First-principles data

Task: estimate the PBEsol result for CSi3 (P3m1).
Answer: atomic volume 14.5 Å^3/atom

Task: estimate the PBE+D3(BJ) result for Ga4TeSeS2 (P3m1).
Answer: atomic volume 24.4 Å^3/atom

Q: What does PBEsol give for Mg2SSe (P-4m2) (-1% [110] uniaxial strain)?
A: The atomic volume is 24.2 Å^3/atom.

Task: estimate the PBEsol result for Mg3Sb2 (Pn-3m).
Answer: atomic volume 28.9 Å^3/atom
Experiment gives Mg3Sb2 (P-3m1) a volume of 26.18 Å³/atom (diffraction).

Q: What does PBE give for Hg2AsBr (P3m1)?
A: The atomic volume is 29.2 Å^3/atom.

Task: estimate the rigid-ion Morse (force field) result for MgZn2O3 (P3m1) (P3m1 ordered phase, 17% dissimilar pairs).
Answer: atomic volume 11.8 Å^3/atom

Task: estimate the rev-vdW-DF2 result for GeCdSeTe (P-6m2).
Answer: atomic volume 31.7 Å^3/atom

Task: estimate the r2SCAN+D3(BJ) result for Sb2STe2 (Cm) (at 4.5 GPa).
Answer: atomic volume 26.8 Å^3/atom

Task: estimate the PBE result for TaNbV2O10 (Pm).
Answer: atomic volume 13.4 Å^3/atom

Q: What does PBE+D3(BJ) give for NbWSn2Se8 (P3m1) (at 6 GPa)?
A: The atomic volume is 20.4 Å^3/atom.

Q: What does PET-OMAD-S (machine-learned potential) give for VMo3C2 (Pc) ((001)-plane biaxial strain: -1%)?
A: The atomic volume is 11.7 Å^3/atom.

Task: estimate the SevenNet-0 (machine-learned potential) result for Li2TaNbS6 (R-3) (-1.5% [0001] uniaxial strain).
Answer: atomic volume 18.9 Å^3/atom

Task: estimate the PET-OMAD-S (machine-learned potential) result for NbTiAlC (P6_3mc).
Answer: atomic volume 13.9 Å^3/atom

Task: estimate the PBEsol result for Hf5CN4 (R-3m) ((0001)-plane biaxial strain: -1.2%).
Answer: atomic volume 11.4 Å^3/atom

Q: What does r2SCAN give for Cd3HgZn2S6 (Cm) (+2.4% [100] uniaxial strain)?
A: The atomic volume is 23.6 Å^3/atom.

Task: estimate the PBEsol result for Ba2CaWO6 (I4/m).
Answer: atomic volume 14.6 Å^3/atom
In experiments on it, the volume is 14.76 Å³/atom (diffraction).